r²SCAN run on CuNb2 (P4/nmm, tetragonal) finished: density ρ = 8.591 g/cc, average nearest-neighbour interatomic distance = 2.700 Å, lattice constant a = 3.266 Å, c = 9.040 Å, mean distance between the copper site and the 14 closest atoms = 2.869 Å
GGA-PBEsol run on CuNiSc (Imma, orthorhombic) finished: bulk modulus B0 = 141 GPa
r2SCAN+D3(BJ) run on MgLaScCd (F-43m), +2% uniaxial strain along [100] finished: N(E) within ~0.2 eV of EF = 1.110 states/eV per atom, Fermi-surface average of vF = 2.559 10⁵ m/s, E_strain = 1.806 meV/atom, uniaxial stress (tension positive) = 1.209 GPa
GGA-PBEsol run on BaCdCu2Zn (I-4m2), on the lattice of BaCdAu2Zn (remark: doubtful: it relaxed to a cell whose proportions differ from the given one's by over 8%; without LO-TO splitting) finished: highest phonon wavenumber at q = 0 (without LO–TO splitting) = 124 cm^-1
r²SCAN run on Au3CuHf2 (P4mm, tetragonal) finished: enthalpy of formation = -0.48 eV atom⁻¹
SOGGA run on TaVIr6Al4 (I4/mmm) finished: bulk modulus B0 = 273 GPa
HSE run on O12PY6 (R-3, rhombohedral) (remark: without LO-TO splitting) finished: highest phonon wavenumber at q = 0 (without LO–TO splitting) = 710 cm^-1
r²SCAN run on AuHfPt2 (I4/mmm, tetragonal), biaxially strained by +1% in the (001) plane finished: lattice constant a = 4.107 Å, c = 7.972 Å, density ρ = 18.91 g/cc, average nearest-neighbour interatomic distance = 2.862 Å, minimum first-shell distance around Au = 2.862 Å, first-shell Au bond distance (max.) = 2.904 Å
M08-HX run on Ga4SeTe3 (P3m1, trigonal), under an applied pressure of 6 GPa finished: calculated smallest valence-to-conduction band gap at the same k-point = 3.632 eV
GGA-PBEsol run on Al5Bi2PSb2 (R3m, rhombohedral) (remark: without LO-TO splitting) finished: highest phonon wavenumber at q = 0 (without LO–TO splitting) = 408 cm^-1
r²SCAN run on CuAl2-type CuIn2 (I4/mcm, tetragonal), applied [001]–[100] shear of +3% (remark: without LO-TO splitting) finished: highest phonon wavenumber at q = 0 (without LO–TO splitting) = 166 cm^-1
r²SCAN run on ClO6PtRb (P312, trigonal) finished: enthalpy of formation = -0.24 eV atom⁻¹
r2SCAN0 run on CdZnSe2 (P-4m2), -1% biaxial strain in the (001) plane finished: calculated smallest valence-to-conduction band gap at the same k-point = 2.755 eV [observed: unstrained CdZnSe2 (alloy, F-43m): band gap 2.1 eV (experimental value quoted from Adachi's 2009 compilation)]
DD-r2SCANH run on F2NiO2 (P-1, triclinic), lattice parameters set to PdO2F2 values finished: calculated band gap = 2.17 eV
SCAN+rVV10 run on CuGa2Pt (I-4m2, tetragonal) finished: average volume per atom = 13.6 Å^3/atom
BEEF-vdW run on In3AlAs2Sb2 (Cmm2), +1% uniaxial strain along [010] (remark: doubtful: differences from other cells or methods may come from unequal k-meshes, smearings or other settings) finished: lowest zone-centre optic mode frequency (negative when imaginary) = 40.98 cm^-1